formula & space group & method & remark & enthalpy of formation [eV atom⁻¹] & expt. \\
\hline
GaPtLaMg2 & No. 107 & PET-MAD-S 1.6 (machine-learned potential) & - & -0.76 & - \\
SnCo8 & No. 139 & PET-OMat-S (machine-learned potential) & - & 0.04 & - \\
TlBiF6 & No. 148 & DFT-HSE06 & - & -2.16 & - \\
V2Sr2O7 & No. 12 & vdW-DF-C09 & - & -3.13 & - \\
NiCu2Sn & P4/mmm & r2SCAN-L & - & 0.00 & NiCu2Sn (alloy, Fm-3m): formation enthalpy -56.39 kJ/mol, or -0.1461 eV/atom (298 K, tin solution drop calorimetry) \\
InCaSr2N & No. 123 & DFT-r2SCAN & - & -0.65 & - \\
Al3PtNb2 & No. 156 & BLYP & - & -0.27 & - \\
Ag3Rh3Mo2 & No. 38 & AM05 & doubtful: it includes the strain energy of another functional's geometry & 0.28 & - \\